We ran r2SCAN on CrTa₄VB₆ [P2/m] and found that its theoretical band gap is 0.00 eV.
When SnGe₃S₄ [Pmmm] is calculated with r²SCAN+rVV10, the theoretical band gap is 0.00 eV. In experiments on Ge0.75Sn0.25S (Pnma), the band gap is 1.4 eV (nanostructure, diffuse reflectance).